{"formula": "RuAgF6 (ruthenium silver fluoride)", "sg": "R-3, #148", "case": "neutral native Ag interstitial (Ag_{i}), calculated in a cell of 32 atoms", "xc": "CAM-B3LYP", "remark": "doubtful", "calculated width of the largest electronic gap close to E_F [eV]": 3.252}
{"formula": "6H-ZnS", "sg": "P63mc", "case": "B substituting for Zn (site 2 of 3), 1 in 18", "measured": "undoped ZnS (6H, P63mc): band gap = 3.84 eV", "xc": "vdW-DF", "calculated width of the largest electronic gap close to E_F [eV]": 2.239, "calculated highest occupied to lowest unoccupied eigenvalue gap [eV]": 0.000}
{"formula": "Cu2Ba3Rb2Sb2S10", "sg": "C2/m, #12", "case": "neutral Sb on the S site (Sb_{S}) (next to 1 Cu and 1 S), calculated in a cell of 38 atoms", "xc": "HSEsol", "remark": "doubtful", "calculated width of the largest electronic gap close to E_F [eV]": 0.759}
{"formula": "GaIn7Te2Se6", "sg": "Pm, #6", "case": "neutral Se vacancy (V_{Se}) (site 1 of 6), calculated in a cell of 32 atoms", "xc": "HISS", "calculated width of the largest electronic gap close to E_F [eV]": 0.769, "calculated highest occupied to lowest unoccupied eigenvalue gap [eV]": 0.769}
{"formula": "WZ GaAs", "case": "Cu at the Ga position (Cu_{Ga}), 1 in every 18 substituted", "measured": "undoped GaAs (zincblende, F-43m): band gap = 1.42 eV (300 K, spectroscopic ellipsometry)", "xc": "r2SCAN", "calculated width of the largest electronic gap close to E_F [eV]": 0.820, "calculated highest occupied to lowest unoccupied eigenvalue gap [eV]": 0.000}
{"formula": "1T-HfS2", "sg": "P-3m1", "case": "Au substituting for Hf, 1 in 9", "measured": "undoped HfS2 (P-3m1): band gap = 1.96 eV (indirect)", "xc": "DD-RSH-CAM", "calculated width of the largest electronic gap close to E_F [eV]": 1.157, "calculated highest occupied to lowest unoccupied eigenvalue gap [eV]": 1.157, "total spin moment per cell [Bohr magnetons]": 1, "maximum spin magnetic moment on a single atom [Bohr magnetons]": 0.246}
{"formula": "Ge2N2O", "sg": "Cmc21", "case": "P substituting for N, 4.17% P", "xc": "PBEsol", "calculated width of the largest electronic gap close to E_F [eV]": 2.548, "calculated highest occupied to lowest unoccupied eigenvalue gap [eV]": 2.548}
{"formula": "Ca3MgO4 (calcium magnesium oxide)", "sg": "Pmmm, #47", "case": "N at the O position (N_{O}) (site 2 of 3), 1 in every 16 substituted", "xc": "HSE06", "remark": "doubtful", "calculated width of the largest electronic gap close to E_F [eV]": 2.364}
{"formula": "vacancy-ordered double perovskite HfRb2Cl6", "case": "neutral H at an interstitial site (H_{i}), calculated in a cell of 36 atoms", "xc": "r2SCAN", "calculated width of the largest electronic gap close to E_F [eV]": 3.940, "calculated highest occupied to lowest unoccupied eigenvalue gap [eV]": 0.384}
{"formula": "ordered In0.4Al0.6N", "sg": "C2, #5", "case": "Mg at the Al position (Mg_{Al}) (site 1 of 2), 1 in every 9 substituted", "xc": "LC-ωPBE", "remark": "doubtful", "calculated width of the largest electronic gap close to E_F [eV]": 4.788, "calculated highest occupied to lowest unoccupied eigenvalue gap [eV]": 4.788}
{"formula": "kesterite SnZnCu2S4", "xc": "HSE06", "calculated width of the largest electronic gap close to E_F [eV]": 1.432, "calculated highest occupied to lowest unoccupied eigenvalue gap [eV]": 1.432}
{"formula": "Pb7S3Se4", "sg": "C2/m, #12", "xc": "HSE06", "remark": "doubtful: the k-mesh, or the interpolation on it, may be too coarse", "calculated width of the largest electronic gap close to E_F [eV]": 0.794}
{"formula": "GeS2", "sg": "Pc, #7", "measured": "GeS2 (phase not stated): band gap = 3.4 eV", "xc": "GW (G₀W₀@r2SCAN)", "calculated width of the largest electronic gap close to E_F [eV]": 4.304, "calculated highest occupied to lowest unoccupied eigenvalue gap [eV]": 4.304}
{"formula": "MgO2 (magnesium oxide)", "sg": "Pa-3, #205", "case": "Hf at the Mg position (Hf_{Mg}), 1 in every 8 substituted", "measured": "MgO2 (Pa-3): optical gap = 4.41 eV (nanostructure, UV-Vis absorption)", "xc": "LDA", "calculated width of the largest electronic gap close to E_F [eV]": 1.851, "calculated highest occupied to lowest unoccupied eigenvalue gap [eV]": 1.851}
{"formula": "Rb2FeI4 (rubidium iron iodide)", "sg": "P2_1, #4", "case": "neutral I vacancy (V_{I}) (site 1 of 4), calculated in a cell of 28 atoms", "xc": "PBEsol0", "remark": "doubtful", "calculated width of the largest electronic gap close to E_F [eV]": 1.220}
{"formula": "ThP2S6", "sg": "P4_2/m, #84", "case": "neutral P vacancy (V_{P}), calculated in a cell of 36 atoms", "xc": "HSE06", "calculated width of the largest electronic gap close to E_F [eV]": 1.782, "calculated highest occupied to lowest unoccupied eigenvalue gap [eV]": 1.782, "total spin moment per cell [Bohr magnetons]": 1, "maximum spin magnetic moment on a single atom [Bohr magnetons]": 0.247}
{"formula": "wurtzite-derived Mg2PN3", "case": "Sb at the Mg position (Sb_{Mg}), with 12.5% antimony", "measured": "undoped Mg2PN3 (Cmc21): band gap = 5.3 eV (powder, N K-edge X-ray emission and absorption spectroscopy)", "xc": "vdW-DF2", "remark": "doubtful", "calculated width of the largest electronic gap close to E_F [eV]": 0.826}
{"formula": "LiC2H3O5", "sg": "P1, #1", "case": "N at the O position (N_{O}) (site 4 of 5), 1 in every 20 substituted", "xc": "vdW-DF-cx", "calculated width of the largest electronic gap close to E_F [eV]": 2.983, "calculated highest occupied to lowest unoccupied eigenvalue gap [eV]": 0.117}
{"formula": "Hg6S5Te", "sg": "C2, #5", "case": "Cl at the S position (Cl_{S}) (site 3 of 3), 1 in every 15 substituted", "xc": "r2SCAN", "remark": "doubtful", "calculated width of the largest electronic gap close to E_F [eV]": 0.370}
{"formula": "Sr2FeAuO6 (strontium iron gold oxide)", "sg": "R-3, #148", "xc": "HISS", "remark": "not the ground state", "calculated width of the largest electronic gap close to E_F [eV]": 1.986, "calculated highest occupied to lowest unoccupied eigenvalue gap [eV]": 1.986, "maximum spin magnetic moment on a single atom [Bohr magnetons]": 4.163}
{"formula": "Cd6ZnTe7 (cadmium zinc telluride)", "sg": "R3m, #160", "xc": "r2SCAN", "calculated width of the largest electronic gap close to E_F [eV]": 1.140, "calculated highest occupied to lowest unoccupied eigenvalue gap [eV]": 1.140}
{"formula": "ordered PbS0.625Se0.375", "sg": "Pm, #6", "case": "Cl at the S position (Cl_{S}) (site 2 of 5), 1 in every 10 substituted", "xc": "HSE06", "calculated width of the largest electronic gap close to E_F [eV]": 0.655, "calculated highest occupied to lowest unoccupied eigenvalue gap [eV]": 0.000}
{"formula": "Ta2O5 (tantalum oxide)", "sg": "Cmmm, #65", "case": "Se at the O position (Se_{O}) (site 3 of 3), with 3.33% selenium", "measured": "undoped Ta2O5 (phase not stated): band gap = 4.2 eV (300 K)", "xc": "HSE06", "calculated width of the largest electronic gap close to E_F [eV]": 2.485, "calculated highest occupied to lowest unoccupied eigenvalue gap [eV]": 2.485}
{"formula": "AlGeTe3", "case": "nanosheet", "xc": "r2SCAN+D3(BJ)", "calculated width of the largest electronic gap close to E_F [eV]": 1.633, "calculated highest occupied to lowest unoccupied eigenvalue gap [eV]": 1.633}
{"formula": "geikielite (TiMgO3)", "sg": "R-3, #148", "measured": "band gap = 3.7 eV (298 K)", "xc": "r2SCANh", "calculated width of the largest electronic gap close to E_F [eV]": 5.037, "calculated highest occupied to lowest unoccupied eigenvalue gap [eV]": 5.037}
{"formula": "Pb3SnS4", "sg": "P-1", "case": "neutral S-on-Sn antisite, 32-atom cell", "xc": "TPSSh", "calculated width of the largest electronic gap close to E_F [eV]": 1.118, "calculated highest occupied to lowest unoccupied eigenvalue gap [eV]": 1.118}
{"formula": "Cd5PbS3Se3", "sg": "Cm, #8", "case": "neutral Se vacancy (V_{Se}) (site 3 of 3), calculated in a cell of 36 atoms", "xc": "HSE06", "calculated width of the largest electronic gap close to E_F [eV]": 1.628, "calculated highest occupied to lowest unoccupied eigenvalue gap [eV]": 1.628}
{"formula": "ZnAg2SiS4", "sg": "Pc, #7", "case": "I at the S position (I_{S}) (site 4 of 4), 1 in every 16 substituted", "measured": "undoped ZnAg2SiS4 (Pc): optical gap = 3.28 eV", "xc": "r2SCAN0", "calculated width of the largest electronic gap close to E_F [eV]": 1.795, "calculated highest occupied to lowest unoccupied eigenvalue gap [eV]": 1.780, "total spin moment per cell [Bohr magnetons]": 1, "maximum spin magnetic moment on a single atom [Bohr magnetons]": 0.280}
{"formula": "CaYCuSTe2", "sg": "Cmcm", "xc": "DD-RSH-CAM", "calculated width of the largest electronic gap close to E_F [eV]": 1.362, "calculated highest occupied to lowest unoccupied eigenvalue gap [eV]": 1.362}
{"formula": "GaAl2P3 (gallium aluminum phosphide)", "sg": "P6_3mc, #186", "xc": "HSE06", "calculated width of the largest electronic gap close to E_F [eV]": 2.271, "calculated highest occupied to lowest unoccupied eigenvalue gap [eV]": 2.271}
{"formula": "ordered Sn0.125Si0.375Ge0.5", "sg": "Pm, #6", "case": "P at the Ge position (P_{Ge}) (site 6 of 8), 1 in every 16 substituted", "xc": "HSE06", "calculated width of the largest electronic gap close to E_F [eV]": 0.240, "calculated highest occupied to lowest unoccupied eigenvalue gap [eV]": 0.000}
{"formula": "monazite-type LaAsO4", "sg": "P21/c", "xc": "evGW0@r2SCAN", "calculated width of the largest electronic gap close to E_F [eV]": 7.546, "calculated highest occupied to lowest unoccupied eigenvalue gap [eV]": 7.546}